According to PBE, CrCa3N3H (P63/m) has an E_f of -0.91 eV per atom.
In the lab, LiF (Fm-3m) shows a band gap of 13.6 eV (direct, at zone centre). According to G0W0 with the Bethe-Salpeter equation (from r2SCAN), LiF has a calculated G0W0+BSE optical gap of 12.71 eV, a lowest G₀W₀-BSE excitation energy at Q = 0 of 12.71 eV and a calculated exciton binding energy included in the optical gap of 2.12 eV.
At the r2SCAN level, MnBaAsP (Imm2) shows an atomic volume of 24.4 Å3/atom.
At the r2SCAN level, WLiCl6 (R3) (remark: the magnetic order is undecided) shows a net magnetization of 0.12 μB per atom.
At the r2SCAN level, SnNiCoLi (F-43m) shows an E_f of -0.10 eV per atom.
At the HSE06 level, Al2CaO4 (C2/c) shows a calculated band-gap energy of 6.36 eV.
According to PBE linear response, mean field, low-temperature phase BiMn (transition: Curie) has a mean-field Curie temperature from linear-response theory of 778 K.
At the AFQMC on cohesion (with the RPA's size correction) level, B4O3N2 (Imm2) shows an AFQMC cohesive energy of 6.64 eV per atom and a proportion of the cohesion energy arising from correlation effects of 30 %.
According to r2SCAN+U+rVV10, WVKBr6 (P3) has an E_f of -1.10 eV per atom.
According to r2SCAN, Gd6FeCuCd (Immm) has a net magnetization of 5.16 μB per atom.
According to r2SCAN+U+rVV10, ordered W0.5Mo0.5Br3 (P-62m) has a net magnetization of 0.00 μB per atom.
Measurements on MgGeO3 (C2/c) find a volume of 10.88 Å³/atom (293 K, diffraction). According to r2SCAN, clinopyroxene MgGeO3 has an atomic volume of 10.9 Å3/atom.
According to r2SCAN+U, FeMnCoF6 (Cm) has a mass per unit volume of 4.18 g/cc.
At the r2SCAN level, CdCuLaAs2 (P3m1) shows an E_f of -0.81 eV per atom.
At the HSE06 level, TiSiO4 (F-43m) shows an E_f of -3.04 eV per atom.
According to HSE06, orthorhombic BaCl2 (Pnma) has a calculated band-gap energy of 6.35 eV.